{"compound": "PdNiTe", "space_group": "P4/nmm", "method": "r2SCAN+rVV10", "ΔHf [eV per atom]": -0.2}
{"compound": "ZrO2", "space_group": "Pca21", "system": "(111) surface", "method": "r²SCAN", "γ_surf [J m-2]": 1.4, "expt.": "ZrO2 (amorphous): mean surface energy 0.5 J/m² (surface in air, drop solution calorimetry)"}
{"compound": "Ta3AlN4", "space_group": "P63/mmc", "system": "(10-12) face", "method": "r²SCAN", "γ_surf [J m-2]": 3.1}
{"compound": "Nb12N13", "space_group": "P63/m", "method": "r²SCAN", "incompressibility [GPa]": 303}
{"compound": "Hf4Rh2MnRb3O14", "space_group": "P-1", "method": "r²SCAN", "ΔHf [eV per atom]": -2.6}
{"compound": "BaBeO2", "space_group": "R-3c", "method": "HSEsol", "calculated minimum vertical gap between the valence and conduction bands [eV]": 5.15, "calculated energy gap including spin-orbit interaction [eV]": 5.13, "density [g/cm^3]": 5.02}
{"compound": "InP", "space_group": "Pa-3", "method": "PBEsol, with faces that a learned potential relaxed and DFT didn't", "E_form of a 5 nm particle from MLFF-relaxed slabs not re-relaxed in DFT [eV per atom]": 0.045}
{"compound": "Hf2O2N", "space_group": "Immm", "system": "(110) surface", "method": "r2SCAN+D4", "workfunction [eV]": 3.9}
{"compound": "LaLiOTe", "space_group": "P4/nmm", "method": "HSE", "calculated Eg [eV]": 3.0}
{"compound": "Y12O25", "space_group": "P1", "method": "r2SCAN+rVV10", "ΔHf [eV per atom]": -3.2}
{"compound": "Sn2Hf4N3", "space_group": "C2/m", "method": "r²SCAN", "net spin moment [μB/atom]": 0.0}
{"compound": "Re3N", "space_group": "P63/mmc", "method": "r²SCAN", "volume per atom [A^3/atom]": 12}
{"compound": "CoThH2", "space_group": "Cmcm", "method": "r²SCAN", "volume per atom [A^3/atom]": 13}
{"compound": "Si39C41", "space_group": "I-4m2", "system": "neutral vacant Si site", "method": "r²SCAN", "ΔM_tot per vacancy [Bohr magnetons]": 2}
{"compound": "Ga2NiY", "space_group": "Cmcm", "system": "compare: structure", "method": "RPBE", "volume V from the Hammer–Hansen–Nørskov functional (RPBE) [A^3/atom]": 18.00, "energy of formation E_f at the RPBE level [eV per atom]": -0.634, "expt.": "volume 17.18 Å³/atom (diffraction)"}
{"compound": "W2TeSe3", "space_group": "P-6m2", "system": "(10-16) face", "method": "r2SCAN+rVV10", "remark": "may be polar", "γ_surf [J m-2]": 1.1}
{"compound": "Mg3Al2Si3O12", "space_group": "Ia-3d", "method": "HSE", "calculated Eg [eV]": 7.1, "expt.": "band gap 8.7 eV (pyrope, 300 K, normal-incidence specular reflectance)"}
{"compound": "Be4Ba4Ge19", "space_group": "I-43m", "system": "P on the Ge site", "method": "derived from HSE06, and from a hydrogen-like model (on r2SCAN's band mass), and from the study of a defect (r2SCAN, against HSE06's band edges)", "charged-defect formation energy of ionized phosphorus (Fermi energy at the CBM) [eV]": 0.14}
{"compound": "CrB-type AlZr", "space_group": "Cmcm", "method": "r²SCAN", "density [g/cm^3]": 5.00, "energy above the convex hull of competing phases [meV atom⁻¹]": 22, "cohesion energy [eV per atom]": 5.16, "D(EF) [per eV per atom]": 0.58, "expt.": "density 5.02 g/cm³ (X-ray density, Guinier X-ray diffraction)"}
{"compound": "Y3TlF10", "space_group": "Fm-3m", "method": "r²SCAN", "EST (hole) [eV]": 1.18, "depth of the in-gap state of the self-trapped hole [eV]": 2.92}
{"compound": "Th2N2Po", "space_group": "I4/mmm", "method": "r²SCAN", "volume per atom [A^3/atom]": 23}
{"compound": "Cu3La", "space_group": "Immm", "method": "r2SCAN+rVV10", "incompressibility [GPa]": 91}
{"compound": "Sn8Li6SbBr24", "space_group": "C2/c", "method": "HSEsol", "calculated Eg [eV]": 1.8}
{"compound": "Cs3BP2", "space_group": "C2/c", "method": "HSEsol", "ΔHf [eV per atom]": -0.5}